{"formula": "Na2CoGaO4", "sg": "No. 164", "xc": "DFT (PBE)", "ρ_calc [g/cm^3]": 4.841, "avg. NN distance rNN [Å]": 2.093, "a-axis lattice constant [Å]": 2.975, "cell parameter along the c axis [Å]": 10.68, "mean Ga-site bond distance (CN = 6) [Å]": 2.033}
{"formula": "lanthanum niobate (LaNbO4)", "sg": "No. 115", "xc": "optB86b-vdW", "computed lowest direct bandgap [eV]": 2.038, "experiment": "LaNbO4 (monoclinic fergusonite, C2/c): band gap = 4.35 eV (powder, UV-vis diffuse reflectance)"}
{"formula": "IrNi3Ge2Si2", "sg": "No. 6", "xc": "LDA (VWN)", "DOS within ~0.2 eV of EF [states/eV per atom]": 0.286}
{"formula": "GeSi13", "sg": "R3m", "case": "-2% uniaxial strain along [1-100]", "xc": "DFT (PBE)", "mean transverse strain ε_trans [%]": 0.414}
{"formula": "ordered Ge0.25Si0.75O2", "sg": "No. 47", "xc": "PBE0@PBE", "computed lowest direct bandgap [eV]": 6.739}
{"formula": "Sr2ScNbO6", "sg": "No. 123", "xc": "MACE-MPA-0+D3(BJ) (machine-learned potential)", "mean atomic volume [Å³ per atom]": 14}
{"formula": "GaAl4P5", "sg": "Imm2", "case": "at 1 GPa", "xc": "DFT (PBEsol)", "remark": "without LO-TO splitting", "highest phonon wavenumber at q = 0 (without LO–TO splitting) [cm⁻¹]": 453}
{"formula": "RhCuAl4", "sg": "No. 97", "case": "+2% uniaxial strain along [110], other dimensions held", "xc": "DFT (PBE)", "avg. NN distance rNN [Å]": 2.582, "smallest first-neighbour distance of rhodium [Å]": 2.529, "largest Rh–ligand distance in the first coordination shell [Å]": 2.622}
{"formula": "cobalt(II) bromide (CoBr2)", "case": "2D slab", "xc": "optB88-vdW", "remark": "not the ground state", "magnetization M [μB/atom]": 0.9}
{"formula": "ordered In0.5Sc0.5N", "sg": "No. 156", "xc": "DFT (PBE)", "computed bandgap energy [eV]": 1.5}
{"formula": "AgFe11O17", "sg": "No. 8", "xc": "DFT (r2SCAN)", "magnetization M [μB/atom]": 0.2}
{"formula": "GaAl2As3", "sg": "P3m1", "case": "-1.2% biaxial strain in the (0001) plane", "xc": "PET-MAD-S 1.6+D3(BJ) (machine-learned potential)", "remark": "without LO-TO splitting", "highest phonon wavenumber at q = 0 (without LO–TO splitting) [cm⁻¹]": 388}
{"formula": "ordered GeSe0.5Te0.5", "sg": "No. 8", "xc": "DFT (r2SCAN)", "a-axis lattice constant [Å]": 7.651, "unit cell dimension b [Å]": 4.063, "cell parameter along the c axis [Å]": 6.991, "ρ_calc [g/cm^3]": 5.658, "avg. NN distance rNN [Å]": 2.667, "conventional unit cell angle β [°]": 108.1}
{"formula": "CsRbSnI6", "sg": "No. 216", "case": "+2.25% uniaxial strain along [111], other dimensions held", "xc": "hybrid DFT (HSE06)", "computed lowest direct bandgap [eV]": 0.771}
{"formula": "B4N3Sb", "sg": "No. 25", "xc": "PBE+D4", "remark": "doubtful: it includes the strain energy of another functional's geometry", "ΔEf [eV/atom]": 0.2}
{"formula": "ordered ZnS0.5Se0.5", "sg": "No. 156", "xc": "PET-MAD-S 1.6 (machine-learned potential)", "remark": "without LO-TO splitting", "highest phonon wavenumber at q = 0 (without LO–TO splitting) [cm⁻¹]": 294}
{"formula": "cubic perovskite lead metastannate", "case": "at 7.5 GPa", "xc": "DFT-LDA", "mean atomic volume [Å³ per atom]": 13, "experiment": "PbSnO3 (Fd-3m) at ambient pressure: volume = 15.39 Å³/atom (diffraction)"}
{"formula": "WMoS4", "case": "sheet, +1% uniaxial strain in its plane, at right angles to a shortest lattice vector", "xc": "DFT (PBEsol)", "energy difference ΔE with respect to the unstrained lattice [meV per atom]": 1.122, "σ2D (uniaxial, tensile positive) [N/m]": 1.362}
{"formula": "ordered Ge0.125Si0.875", "sg": "No. 215", "case": "-3.6% biaxial strain in the (001) plane", "xc": "DFT (r2SCAN)", "mean atomic volume [Å³ per atom]": 19}
{"formula": "ordered Mg0.5Zn0.5O", "sg": "No. 166", "case": "+1.5% biaxial strain in the (0001) plane, other dimensions held", "xc": "rigid-ion Morse (force field)", "energy difference ΔE with respect to the unstrained lattice [meV per atom]": 5.385, "average in-plane normal stress (+ tensile, − compressive) [GPa]": 5.982}
{"formula": "Ba2ZrSnO6", "sg": "No. 123", "case": "-2.4% biaxial strain in the (110) plane", "xc": "DFT (PBEsol)", "mean atomic volume [Å³ per atom]": 14}
{"formula": "SnBiSbSe4", "sg": "No. 160", "xc": "DFT-LDA", "bulk elastic modulus [GPa]": 50}
{"formula": "PbMo3C2Ge2", "sg": "No. 35", "xc": "DFT (PBEsol)", "computed bandgap energy [eV]": 0.0}
{"formula": "orthorhombic silicon diselenide", "xc": "DFT-LDA", "remark": "doubtful: it relaxed to a cell whose proportions differ from the given one's by over 8%", "wavenumber of the lowest-lying optical phonon at the Brillouin zone centre (negative if imaginary) [cm⁻¹]": 49.77}